1. Al3NbO4(PO4)2 (C2, monoclinic): DFT-r2SCAN theoretical band gap 5.67 eV
2. CaIn2Se4 (Pnma): HSE06+D3 theoretical band gap 1.63 eV
3. Y2Al25N27 (Imm2): DFT-r2SCAN theoretical band gap 3.19 eV
4. palladium selenide Pd3Se2 (R32, rhombohedral): DFT-HSE06 theoretical band gap 0.00 eV
5. dimorphite (tetraarsenic trisulfide): DFT-HSE06 theoretical band gap 2.71 eV
6. AgFeO2 (silver ferrite) (Pna2_1, orthorhombic): DFT-HSE06 theoretical band gap 2.14 eV [experimental value: AgFeO2 (3-layer polytype, R-3m): optical gap 1.82 eV (powder, diffuse reflectance)]
7. mercury cadmium zinc sulfide Hg2CdZnS4 (Pmm2, orthorhombic): DD-r²SCANH with spin-orbit coupling theoretical band gap 1.38 eV
8. NdSiC6 (P6/mmm, hexagonal): r²SCAN+D4 (remark: 4f levels left out) theoretical band gap 0.00 eV
9. GaSbS3 (Cmc21): rev-vdW-DF2 theoretical band gap 1.57 eV
10. KAl7Si2F30 (R-3): DFT-r2SCAN theoretical band gap 8.05 eV
11. Zn3(IO6)(IO3) (R3, rhombohedral): DFT-HSE06 theoretical band gap 2.91 eV
12. Re2O7 (rhenium(VII) oxide) (Cmc2_1, orthorhombic): DFT-HSE06 theoretical band gap 3.32 eV
13. Cu3AsS4 (Pmn2_1, orthorhombic): DFT-HSE06 theoretical band gap 0.93 eV [experimental value: band gap 1.24 eV]
14. Hf2(CN2)N2 (P-3m1, trigonal): DFT-HSE06 theoretical band gap 3.57 eV
15. Ge2As2Te5 (P6_3mc, hexagonal): DFT-HSE06 theoretical band gap 0.00 eV
16. PdP2 (palladium diphosphide) (C2/c, monoclinic): DFT-HSE06 theoretical band gap 1.01 eV [experimental value: band gap 0.65 eV]